DFT results

We ran PBEsol on CrGa2AlO6 in R3 and found that its highest spin moment of any atom is 2.499 μB.
We ran SevenNet-0 (machine-learned potential) on CaLaPTe in R3m and found that its bulk modulus B0 is 52 GPa.
We ran PBEsol+DMFT on ZnV2O4 in I41/amd and found that its largest screened d-shell local moment in the paramagnetic phase is 1.870 μB and its maximum instantaneous local moment of a d shell is 2.127 μB.
We ran RPA@r2SCAN on NaLiRu2O6 in C2 (remark: doubtful: the cell and its end members may not have kept one structure) and found that its energy relative to the composition-weighted average of LiRuO3 and NaRuO3 in their C2/m forms is 22.43 meV/atom.
When a (11-20) slab of In3AlO6 in P-6m2 (t_film = 3.4 Å) is calculated with HISS, the calculated min. direct gap is 4.054 eV.
When a neutral Cl interstitial in rock-salt NaCl in Fm-3m (32-atom cell) is calculated with LAK, the net spin magnetization integrated over the cell is 1 μB and the highest spin moment of any atom is 0.388 μB.
We ran vdW-DF-cx on a (110) slab of RbClF in I4/mmm (t_film = 8.4 Å) and found that its calculated energy gap is 2.79 eV.
We ran r2SCAN+SOC on a (010) slab of PdPt3Ge2 in Pmc21 (t_film = 15.2 Å) and found that its E_vac − EF is 4.94 eV.
When F on the B site in Ta3B2 in P4/mbm (1 out of 12) is calculated with HLE17, the electronic DOS in a window of about ±0.4 eV centered on the Fermi energy is 0.313 states/eV per atom.
We ran optB88-vdW on HfSe4 in P4/mcc and found that its calculated energy gap is 0.00 eV.
We ran LDA on Sn2S2SeTe in Pm and found that its electronic DOS in a window of about ±0.4 eV centered on the Fermi energy is 0.192 states/eV per atom.
When W3RuIr2 in P4/mmm is calculated with r2SCAN, the formation energy is -0.16 eV/atom.
We ran PBEsol on Sr2RhGa6 in P-3m1 and found that its lattice constant a is 5.996 Å, its unit-cell parameter c is 5.771 Å, its crystal density is 6.436 g cm⁻³, its mean distance to the closest neighbouring atom is 2.690 Å and its shortest interatomic distance d_min is 2.563 Å.
When Ge on the Ga site in ScGaAl2N4 in Cmmm (1 out of 4) is calculated with RS-DDH, the calculated energy gap between occupied and unoccupied states is 0.000 eV.
Measurements on undoped Sr3Ti2O7 (I4/mmm) find a band gap of 3.44 eV (powder, 295 K, diffuse reflectance). We ran DD-r2SCANH on In substituting for Sr (12-fold site) in Ruddlesden–Popper Sr3Ti2O7 in I4/mmm (1 in 6) and found that its calculated max. energy gap near EF is 1.648 eV and its calculated energy gap between occupied and unoccupied states is 0.000 eV.
When Ti3Ru in Cmcm is calculated with SevenNet-0 (machine-learned potential) (remark: without LO-TO splitting), the highest phonon wavenumber at q = 0 (without LO–TO splitting) is 185 cm⁻¹.
When AuAsO3 in C2/m is calculated with PBEsol, the formation energy is -0.79 eV/atom.
When a neutral Se vacancy (site 1 of 4) in MoVS2Se2 in Pm (24-atom cell) is calculated with HSE06+D3(BJ), the electronic DOS in a window of about ±0.4 eV centered on the Fermi energy is 0.060 states/eV per atom, the DOS spin polarization near EF is -29.59 %, the net spin magnetization integrated over the cell is 2 μB and the highest spin moment of any atom is 0.917 μB.
When Li on the Ag site (site 2 of 4) in Ag4Al7 in P1 (1 out of 12) is calculated with PBEsol, the electronic DOS in a window of about ±0.4 eV centered on the Fermi energy is 0.309 states/eV per atom.
We ran r2SCAN+D3(BJ) on HfTaSe2Te2 in Cm and found that its electronic DOS in a window of about ±0.2 eV centered on the Fermi energy is 0.434 states/eV per atom.
When a (100) slab of CaAu2GaAl in I-4m2 (t_film = 6.2 Å) is calculated with HSE06, the electronic DOS in a window of about ±0.2 eV centered on the Fermi energy is 0.360 states/eV per atom.
When a (001) slab of GeSi4 in I41/amd (H-capped slab of thickness 20.5 Å) is calculated with HSE06, the electron affinity (EA) is 3.75 eV.
When a (0001) slab of YBiO3 in R-3 (t_film = 19.7 Å) is calculated with r2SCAN, the surface formation energy is 1.16 J m⁻².
When AgCu7 in P4/mmm is calculated with PBEsol, the formation energy is 0.05 eV/atom.